Simulation summary

- ordered In0.875Al0.125Sb [Pmm2], uniaxial strain ε = -3% along [001]: r²SCAN (remark: doubtful: the cells may differ in a second way, such as a distortion that only some of them made, so their differences needn't come from the stated change) average volume per atom 27.6 Å³/atom
- YbPd2Pt [P4/mmm], -0.8% biaxial strain in the (001) plane: SCAN+rVV10 average volume per atom 15.7 Å³/atom
- S1 Te5 Ti3 [P3m1], under biaxial strain of +3% in the (0001) plane: r²SCAN+D3(BJ) average volume per atom 26.6 Å³/atom
- hexagonal Mn5Ge3 [P63/mcm]: CHGNet 0.3.0 (machine-learned potential) average volume per atom 13.8 Å³/atom
- C2 Mn4 Pt1 Ta1 [Immm]: optB88-vdW (remark: doubtful: it includes the strain energy of another functional's geometry) E_f -0.21 eV/atom
- F6 Mo1 Pb1 [P312], uniaxial strain ε = -1.5% along [0001]: HSE06 magnetization M 0.25 μ_B/atom
- wurtz-kesterite Ag2FeSiS4, ↑↓↑↓ spin order: AM05 magnetization M 0.00 μ_B/atom
- Au4 Cd1 Hf1 [C2/m], using the HfAu4Zn cell parameters: r²SCAN bulk modulus B 184 GPa
- ordered NaSbTe0.5Se1.5 [P1]: B3LYP calculated bandgap energy 1.84 eV
- Hf2 Ni3 Si4 [P-3m1]: r²SCAN average volume per atom 15.1 Å³/atom
- Ta2SiSeTe [P3m1], +2% uniaxial strain along [1-100]: GGA-PBEsol DOS within ~0.2 eV of EF 0.276 states/eV per atom
- Al3 As3 In1 N1 [P3m1]: MS-B86bl calculated bandgap energy 0.00 eV
- Ag1 Al5 Nb1 W2 [C2]: MACE-MPA-0 (machine-learned potential) (remark: without LO-TO splitting) maximum zone-center phonon frequency (no LO-TO splitting) 347 cm^-1
- carbon diselenide [Cmce], 3 GPa: r²SCAN electron effective mass m* 0.72 m₀
- Cu2 Sb1 Y1 [P6_3/mmc]: PET-OMat-S (machine-learned potential) (remark: without LO-TO splitting) maximum zone-center phonon frequency (no LO-TO splitting) 173 cm^-1
- Y5NiSe4 [I4/m], +0.8% biaxial strain in the (001) plane: MACE-MPA-0 (machine-learned potential) strain-induced change in total energy 1.405 meV per atom, avg. in-plane stress (+ = tension) 1.132 GPa
- C4H12Br4FeAs [F-43m], applied [001]–[110] shear of +4.5%: MACE-MPA-0+D3(BJ) (machine-learned potential) strain-induced change in total energy 0.608 meV per atom, tangential stress 0.264 GPa
- Cd11 Mn3 [C2/m]: SevenNet-l3i5 (machine-learned potential) E_f 0.11 eV/atom
- Au3 Ta2 [I4/mmm], uniaxial strain ε = -1% along [100]: PET-OMAD-S (machine-learned potential) average volume per atom 16.9 Å³/atom
- double perovskite Ba2DySbO6: PBEsol+SOC maximum site-projected spin moment 4.739 μB, maximum absolute m_orb over all atomic sites 2.575 μB
- Ag1 La1 Se1 Te1 [R-3m]: MACE-MPA-0+D3(BJ) (machine-learned potential) (remark: without LO-TO splitting) maximum zone-center phonon frequency (no LO-TO splitting) 173 cm^-1
- C2 Hg1 N2 O2 [Cmce]: GLLB-SC calculated bandgap energy 6.14 eV [experiment: optical gap = 4.4 eV (optical measurement)]
- C7H8Cl2O4 [C2], 4 GPa: rev-vdW-DF2 electron effective mass m* 4.25 m₀
- Bi1 H56 I9 N4 Si24 [P-1]: DD-RSH-CAM calculated smallest valence-to-conduction band gap at the same k-point 4.087 eV